Simulation summary

Q: What does B1WC give for CsH4NiRb (I-4m2, tetragonal)?
A: The theoretical band gap E_g is 2.72 eV.

Q: What does rMS-RPBEl give for Ag3Ta5 (Cmm2, orthorhombic)?
A: The theoretical band gap E_g is 0.00 eV.

Task: estimate the rVV10 result for MnMoNbV (P42/mmc, tetragonal).
Answer: theoretical band gap E_g 0.00 eV

Task: estimate the HSE06+D3 result for ZrS3 (Cmcm) (+1.5% uniaxial strain along [001]).
Answer: theoretical band gap E_g 1.97 eV
In the lab, unstrained ZrS3 (ZrSe3 type, P21/m) shows an optical gap of 2.08 eV (single crystal, indirect exciton gap, E perpendicular to b, optical absorption).

Q: What does DFT (PBEsol) give for BeLiP (P63/mmc, hexagonal)?
A: The theoretical band gap E_g is 1.41 eV.

Q: What does r2SCAN meta-GGA give for C8Si5W3 (P3m1, trigonal)?
A: The theoretical band gap E_g is 0.00 eV.

Q: What does HSE06 hybrid DFT give for Ga3AlO6 (Cmc21)?
A: The theoretical band gap E_g is 3.93 eV.
In experiments on Al0.5Ga1.5O3 (alloy, monoclinic beta, C2/m), the band gap is 5.15 eV (film, XPS energy loss onset).

Task: estimate the SCAN result for Rb3Se4Ta (I-43m, cubic).
Answer: theoretical band gap E_g 2.46 eV

Task: estimate the LAK result for AlCoLiNb (P42/mmc, tetragonal).
Answer: theoretical band gap E_g 0.00 eV

Task: estimate the HSE06 hybrid DFT result for BrI2K3 (Imm2, orthorhombic).
Answer: theoretical band gap E_g 4.82 eV

Q: What does r2SCAN meta-GGA give for Ag4Bi3O4S4Sb (I4mm, tetragonal)?
A: The theoretical band gap E_g is 0.77 eV.

Q: What does DD-r²SCANH give for S4Sc2Sr (I422, tetragonal)?
A: The theoretical band gap E_g is 3.36 eV.